G0W0 with the Bethe-Salpeter equation (from r²SCAN) run on trigonal Sc2MoO6 (P312) finished: computed G0W0+BSE optical gap = 3.06 eV, energy of the lowest-lying direct excitonic state at the G₀W₀+BSE level = 3.06 eV, computed Eb of the optical-gap exciton = 0.59 eV
G0W0 with the Wannier-Mott model (from r²SCAN) run on baddeleyite-type NbON (P21/c) (remark: estimated for the indirect exciton, with the direct one at 2.57 eV, and with the binding by the Wannier-Mott model) finished: computed G0W0+BSE optical gap = 2.40 eV [measured: NbON (P21/c): band gap 2.1 eV (film)]
G0W0 with the Bethe-Salpeter equation (from r²SCAN) run on trigonal Rb2Ge2Si2O7 (P-3m1) (remark: estimated for the indirect exciton, with the direct one at 5.24 eV) finished: computed G0W0+BSE optical gap = 4.98 eV
G0W0 with the Bethe-Salpeter equation (from r²SCAN) run on CNOF5 (P1) finished: computed G0W0+BSE optical gap = 3.03 eV, energy of the lowest-lying direct excitonic state at the G₀W₀+BSE level = 3.03 eV, computed Eb of the optical-gap exciton = 6.34 eV
G0W0 with the Wannier-Mott model (from r²SCAN) run on cubic LiAlC (F-43m) (remark: estimated for the indirect exciton, with the direct one at 4.52 eV, and with the binding by the Wannier-Mott model) finished: computed G0W0+BSE optical gap = 1.80 eV
G0W0 with the Wannier-Mott model (from r²SCAN) run on monoclinic LiAl7Si2N10 (P21) (remark: estimated for the indirect exciton, with the direct one at 6.13 eV, and with the binding by the Wannier-Mott model) finished: computed G0W0+BSE optical gap = 5.96 eV
G0W0 with the Bethe-Salpeter equation (from r²SCAN) run on rhombohedral SnP2O7 (R-3) (remark: estimated for the indirect exciton, with the direct one at 7.21 eV) finished: computed G0W0+BSE optical gap = 6.90 eV
G0W0 with the Bethe-Salpeter equation (from r²SCAN) run on cubic Rb3Ga4AsBr12 (I23) finished: computed G0W0+BSE optical gap = 4.69 eV, energy of the lowest-lying direct excitonic state at the G₀W₀+BSE level = 4.69 eV, computed Eb of the optical-gap exciton = 0.78 eV
G0W0 with the Bethe-Salpeter equation (from r²SCAN) run on monoclinic CsHg5Cl11 (C2/m) (remark: estimated for the indirect exciton, with the direct one at 4.51 eV) finished: computed G0W0+BSE optical gap = 4.25 eV
G0W0 with the Bethe-Salpeter equation (from r²SCAN) run on CaB4O7 (Pmn21) (remark: estimated for the indirect exciton, with the direct one at 9.74 eV) finished: computed G0W0+BSE optical gap = 9.36 eV
G0W0 with the Bethe-Salpeter equation (from r²SCAN) run on rhombohedral K2HfAs2O6 (R-3m) (remark: estimated for the indirect exciton, with the direct one at 5.44 eV) finished: computed G0W0+BSE optical gap = 5.02 eV
G0W0 with the Bethe-Salpeter equation (from r²SCAN) run on monoclinic Cs3BAs2 (C2/c) (remark: estimated for the indirect exciton, with the direct one at 2.45 eV) finished: computed G0W0+BSE optical gap = 2.31 eV [measured: Cs3BAs2 (monoclinic): band gap 1.8 eV (single crystal)]
G0W0 with the Bethe-Salpeter equation (from r²SCAN) run on Na2HgSiS4 (I-4) (remark: estimated for the indirect exciton, with the direct one at 3.66 eV) finished: computed G0W0+BSE optical gap = 3.41 eV
G0W0 with the Bethe-Salpeter equation (from r²SCAN) run on orthorhombic ZnIBr3 (Fddd) finished: computed G0W0+BSE optical gap = 2.44 eV, energy of the lowest-lying direct excitonic state at the G₀W₀+BSE level = 2.44 eV, computed Eb of the optical-gap exciton = 0.94 eV
G0W0 with the Wannier-Mott model (from r²SCAN) run on tetragonal HgInAlS4 (I-4) (remark: with the binding by the Wannier-Mott model) finished: computed G0W0+BSE optical gap = 2.89 eV